First-principles data

Formula & Space group & Case & Functional & Remark & Theoretical energy gap [eV] & measured \\
\hline
Ga3AlAs4 & R3m & +2% uniaxial strain along [1-100] & HSE & - & 1.43 & Ga0.75Al0.25As (alloy, F-43m): band gap 1.81 eV (film, 300 K, direct, reflectivity) \\
ordered Zr₀.₅Ti₀.₅O₂ & Pc & - & GGA-PBE & - & 2.85 & Zr0.5Ti0.5O2 (alloy, Pbcn): band gap 3.65 eV (diffuse reflectance at room temperature) \\
Al4Se3S & P3m1 & - & r²SCAN+rVV10 & - & 1.48 & - \\
AgGaOTe & R3m & at 8 GPa & GGA-PBEsol & - & 0.00 & - \\
Li2PbHfSe4 & Pmm2 & at 3 GPa & HSE06@PBE & - & 0.83 & - \\
Ag2CuSn & Pmn21 & +4.5% shear strain between [001] and [100] & GGA-PBE & - & 0.00 & - \\
Hf₂ZrSiO₈ & Pmm2 & on the lattice of Hf2ZrTiO8 & GGA-PBE & - & 1.42 & - \\
Sr3LaTa3O12 & R3m & - & GGA-PBEsol & - & 3.21 & - \\
SiC & P63/mmc & - & AM05 & - & 0.00 & SiC (4H polytype, P63mc): band gap 3.26 eV \\
Al₂PBi & R3m & on the lattice of Al2PSb & r²SCAN & - & 0.22 & - \\
Si₅C₃Ge₂ & Cm & - & GFN1-xTB (tight binding) & doubtful: this method may have relaxed the cell to another structure than the given one & 0.00 & - \\
FeI2 & P-3m1 & - & PW91 & - & 0.00 & - \\
ordered In₁.₅Ga₀.₅S₃ & R3 & -1.5% biaxial strain in the (0001) plane & GGA-PBEsol & - & 0.49 & - \\
InAl3P4 & R3m & - & GGA-PBE & - & 1.23 & - \\
Se & R-3 & - & r²SCAN+D3(BJ) & - & 1.46 & band gap 1.9 eV (rhombohedral (Se6 rings)) \\
ordered Sn₀.₇₅Si₀.₂₅ & P-6m2 & - & vdW-DF-cx & - & 0.00 & - \\
ordered Hf₀.₂₅Zr₀.₇₅O₂ & P-4m2 & - & revTPSS & - & 4.25 & - \\
magnesium tin nitride (MgSnN₂) & P-6m2 & - & GGA-PBEsol & - & 0.00 & MgSnN2 (alloy, Fm-3m): band gap 2.3 eV \\
Y₃ScIn₄Al₄N₁₂ & P3m1 & - & HSE & - & 2.68 & - \\
ordered AlAs₀.₅Sb₀.₅ & P3m1 & -2% biaxial strain in the (0001) plane & B3PW91 & - & 1.49 & - \\
BaCaTi₂O₆ & P4/mmm & - & r²SCANh & - & 3.07 & - \\
rutile hafnium oxide & P4₂/mnm & - & GW (G0W0@PBEsol) & - & 5.65 & HfO2 (amorphous): band gap 5.7 eV (electron energy loss spectroscopy) \\
Sr₂ZrSnO₆ & Fm-3m & - & GGA-PBEsol & - & 4.21 & - \\
SrAl₂TiO₆ & R32 & - & GGA-PBEsol & - & 1.97 & - \\